Simulation summary

1. ordered Ta0.5Nb0.5C(11-20) surface (space group P-6m2, No. 187), 6.0 Å film: DFT (r2SCAN) workfunction 3.8 eV
2. Ag5PS4Cl2 (space group Amm2, No. 38), bromine replacing sulfur (BrS) (4-fold site), 1 in 12: DFT (PBE) (remark: doubtful: it includes the strain energy of another functional's geometry) substitution energy 0.5 eV
3. Li4TaBiNbVO12 (space group R3, No. 146): DFT (PBEsol) directionally averaged hole effective mass (harmonic mean) 2.040 mₑ, shear modulus (VRH average) 63.48 GPa, Hill-averaged Young's modulus 160.1 GPa, C11 195.8 GPa, C12 59.33 GPa, C13 66.94 GPa
4. ZnTiIr2 (space group Fm-3m, No. 225): WC D(E) averaged from about 0.4 eV below to about 0.4 eV above EF 0.154 states/eV per atom
5. ZnGeN2(010) surface (space group P2_1/c, No. 14), 6.4 Å film: DFT (PBEsol) conduction band minimum below the vacuum level 4.4 eV
6. MgAl2S2Se2 (space group I41md), neutral Al vacancy, 28-atom cell, from the pure elements: DFT (r2SCAN) (remark: doubtful: it includes the strain energy of another functional's geometry) ΔEf 5.9 eV
7. KRbCrF6 (space group F-43m, No. 216): MACE-MPA-0 (machine-learned potential) volume 19 A^3/atom
8. Ti2Nb2CN3 (space group Pmmm, No. 47), vanadium replacing titanium (next to 6 N), 1 in 8: DFT (LDA) (remark: doubtful: it includes the strain energy of another functional's geometry) substitution energy 1.8 eV
9. AgI (space group I-4m2), neutral Ag vacancy, under +3% of biaxial strain in the (001) plane, 32-atom cell, Ag-rich: DFT (r2SCAN) (remark: doubtful: it includes the strain energy of another functional's geometry) ΔEf 0.8 eV
10. NiCu2Al(110) surface (space group F-43m, No. 216), 6.0 Å film: DFT (PBE) D(E) averaged from about 0.2 eV below to about 0.2 eV above EF 0.492 states/eV per atom
11. CsCl-type CoFe(110) surface, 9.9 Å film: DFT (PBE) net magnetization 2.3 μ_B/atom
12. TiGeSi(010) surface (space group Fdd2, No. 43), 10.7 Å film: CHGNet 0.3.0 (machine-learned potential) specific surface energy 0.9 J/m²
13. ordered AlP0.6As0.4, film with its surfaces parallel to the (100) planes, about 8 Å thick ({110} on the underlying cubic axes): DFT (PBEsol) conduction band minimum below the vacuum level 4.3 eV
14. cubic LuCu5, iron replacing copper (FeCu) (16-fold site), 1 in 20: MACE-MPA-0 (machine-learned potential) substitution energy 1.1 eV
15. o-HfO2 (space group Pca2_1, No. 29): rSCAN (remark: doubtful: it includes the strain energy of another functional's geometry) E_form -3.9 eV/atom [experiment: HfO2 (monoclinic, P21/c): formation enthalpy -1144.7 kJ/mol (298 K)]
16. β-Si3N4 (space group P63/m), neutral H interstitial, 42-atom cell: DFT (LDA) theoretical largest energy gap near the Fermi level 4.017 eV, theoretical E_gap (HOMO-LUMO) 0.000 eV [experiment: undoped Si3N4 (amorphous): band gap 5.0 eV (298 K)]
17. Hg3S2Te (space group P3m1, No. 156): DFT (r2SCAN) length of lattice vector a 4.341 angstrom, c 10.68 angstrom
18. CuPt-ordered In0.5Ga0.5Sb(11-20) surface, 4.5 Å film: vdW-DF-cx conduction band minimum below the vacuum level 3.6 eV
19. Bi3SbTe6, neutral bismuth-on-tellurium antisite defect (BiTe) (site 2 of 6) in a sheet, 20-atom cell: DFT (PBE) (remark: doubtful) workfunction 4.8 eV
20. AlPO4 (space group P2_1, No. 4): SevenNet-l3i5 (machine-learned potential) volume 16 A^3/atom [experiment: AlPO4 (P3121): volume 12.86 Å³/atom (diffraction)]
21. pyrite-type RuO2, hydrogen replacing oxygen (HO), 1 in 16: DFT (PBEsol) length of lattice vector a 4.809 angstrom, mean dopant-site bond length (CN = 3) 1.973 angstrom, change in average atomic volume -0.507 %
22. ordered W0.5Mo0.5Si2(100) surface (space group C2/m, No. 12), 11.7 Å film: RPBE (remark: doubtful: it includes the strain energy of another functional's geometry) specific surface energy 2.3 J/m²
23. GeTeSe, two-dimensional structure: DFT (PBEsol) workfunction 5.2 eV
24. wurtzite AlP(10-10) surface, 13.4 Å film: HSE06@PBE conduction band minimum below the vacuum level 3.6 eV